Simulation summary

## PbCd<sub>2</sub> (space group Fm-3m, #225)
vdW-DF-cx results
ΔE<sub>f</sub>: 0.3 eV/atom

## TaTl<sub>2</sub>CsSe<sub>4</sub> (space group I-42m, #121)
PBEsol results
computed bandgap energy: 2.2 eV

## stannite SnCdCu<sub>2</sub>Te<sub>4</sub>, +3% uniaxial strain along [110], other dimensions held
vdW-DF2 results
computed bandgap energy: 0.0 eV

## Ga<sub>5</sub>CuRu<sub>4</sub> (space group P4/mmm, #123)
r2SCAN+SOC results
ΔE<sub>f</sub>: -0.3 eV/atom

## PbSi<sub>4</sub> (space group Imm2, #44)
PBEsol results
wavenumber of the lowest-lying optical phonon at the Brillouin zone centre (negative if imaginary): 34.71 cm-1

## A15 PtMo<sub>3</sub>
HISS results
remark: doubtful
mean density of states in a window of roughly ±0.2 eV centred on E<sub>F</sub>: 0.701 states/eV per atom

## MgGa2SnN4 (space group Pmm2)
HSE06 results
computed bandgap energy: 1.7 eV

## Na<sub>2</sub>CsAsSe<sub>4</sub> (space group I-42m, #121), on the lattice of CsNa2SbSe4
RS-DDH results
computed E<sub>g</sub> (direct): 2.819 eV

## H2V2O5 (space group C2/m), -1.2% biaxial strain in the (001) plane
r²SCAN results
lattice constant a: 11.84 Å
cell parameter along the b axis: 2.842 Å
c: 4.868 Å
calculated density: 3.743 g/cm^3
average nearest-neighbor distance: 1.379 Å
distance from oxygen to the closest atom in its first coordination shell: 1.014 Å
expt.: H2V2O5 (C2/m): a = 12.208, b = 2.997, c = 4.84 Å (nanostructure, powder X-ray diffraction, on the paper's own axes)

## AlGa<sub>2</sub>Ni<sub>4</sub>Gd (space group R-3m, #166)
PBEsol results
calculated density: 8.223 g/cm^3
average nearest-neighbor distance: 2.436 Å
lattice constant a: 4.017 Å
c: 24.20 Å
Gd-site bond length averaged over the 14 nearest neighbours: 3.079 Å

## beta-SiC
r²SCAN results
ε<sub>s</sub>: 10
expt.: static permittivity 10 (3C)

## scheelite-type NaO4I (space group I41/a), +1% biaxial strain in the (001) plane
PBEsol results
lattice constant a: 5.393 Å
c: 11.64 Å
calculated density: 4.196 g/cm^3
average nearest-neighbor distance: 1.919 Å
distance from sodium to the closest atom in its first coordination shell: 2.545 Å
largest Na–ligand distance in the first coordination shell: 2.556 Å
expt.: unstrained NaO4I (scheelite type, I41/a): a = 5.32, c = 11.93 Å; unstrained NaO4I (tetragonal, I41/a): density 4.174 g/cm³ (298 K)

## LaZnGe (space group P63/mmc), on the lattice of CaZnGe
r²SCAN results
average nearest-neighbor distance: 2.709 Å
La-site bond length averaged over the 12 nearest neighbours: 3.210 Å

## Hg<sub>3</sub>BeS<sub>4</sub> (space group P-43m, #215)
PBEsol results
cell volume per atom: 22 Å³/atom

## MgCu<sub>3</sub> (space group Pm-3m, #221), on the lattice of Cu3Ag
PBEsol results
remark: doubtful
average Fermi velocity: 10.34 10⁵ m/s

## Ga<sub>3</sub>SbN<sub>2</sub>As<sub>2</sub> (space group Pm, #6)
rSCAN results
remark: doubtful: it includes the strain energy of another functional's geometry
ΔE<sub>f</sub>: -0.1 eV/atom

## Ni<sub>2</sub>TiLaGe<sub>2</sub> (space group P-3m1, #164), +3% biaxial strain in the (0001) plane
PBEsol results
cell volume per atom: 18 Å³/atom

## AlRu<sub>3</sub>YAs (space group P-6m2, #187)
vdW-DF-C09 results
remark: doubtful
mean density of states in a window of roughly ±0.2 eV centred on E<sub>F</sub>: 0.891 states/eV per atom

## As2O3 (space group P-421c)
MS2 results
cell volume per atom: 17 Å³/atom
expt.: As2O3 (P21/c): volume 16.25 Å³/atom (100 K, diffraction)

## GeSiC<sub>2</sub> (space group R3m, #160)
LDA results
ΔE<sub>f</sub>: 0.3 eV/atom

## AlGaAgNaO<sub>4</sub> (space group C2, #5)
r²SCAN results
E − E(I-4 order, 100% unlike pairs): -2.042 meV/atom

## IrZr<sub>6</sub>Sb<sub>2</sub> (space group P-62m, #189), -2.4% biaxial strain in the (0001) plane
r²SCAN results
out-of-plane strain normal to (0001): 2.542 %

## SnAg<sub>2</sub>CaSe<sub>4</sub> (space group I-42m, #121)
PET-OMat-S (machine-learned potential) results
cell volume per atom: 30 Å³/atom

## GeSiCSn (space group I212121)
r²SCAN results
cell volume per atom: 18 Å³/atom

## Sc<sub>2</sub>LuLaSe<sub>6</sub> (space group P3m1, #156), -4.5% uniaxial strain along [1-100]
r²SCAN results
hole effective mass m<sub>h</sub>* harmonically averaged over directions: 0.369 m_0

## LaFCl2 (space group P63/mmc)
rev-vdW-DF2 results
cell volume per atom: 24 Å³/atom

## Mn<sub>2</sub>SeTe (space group Pmmn, #59), +2% biaxial strain in the (001) plane
PBEsol results
remark: not the ground state
mean density of states in a window of roughly ±0.2 eV centred on E<sub>F</sub>: 0.647 states/eV per atom
spin polarization near the Fermi level: -27.38 %
maximum spin magnetic moment on a single atom: 3.884 Bohr magnetons
energy difference ΔE with respect to the unstrained lattice: 4.628 meV/atom
⟨σ<sub>∥</sub>⟩ (tension positive): 2.089 GPa

## Ni<sub>6</sub>Pt<sub>2</sub>LaCaB<sub>2</sub> (space group P6/mmm, #191), -1% biaxial strain in the (0001) plane
PET-OMat-S (machine-learned potential) results
cell volume per atom: 14 Å³/atom

## BeCd6Te7 (space group R3)
HSE06 results
computed E<sub>g</sub> (direct): 1.789 eV
hole effective mass m<sub>h</sub>* harmonically averaged over directions: 0.246 m_0

## Pt2Cu3Al5 (space group P4/mmm)
MACE-MPA-0 (machine-learned potential) results
wavenumber of the lowest-lying optical phonon at the Brillouin zone centre (negative if imaginary): 53.73 cm-1

## Au<sub>2</sub>Ti (space group P6/mmm, #191)
optB86b-vdW results
mean density of states in a window of roughly ±0.2 eV centred on E<sub>F</sub>: 0.724 states/eV per atom
average Fermi velocity: 4.214 10⁵ m/s

## CuAuBa<sub>2</sub>P<sub>2</sub> (space group P-6m2, #187), at 6 GPa
PBEsol+D3 results
mean density of states in a window of roughly ±0.2 eV centred on E<sub>F</sub>: 0.174 states/eV per atom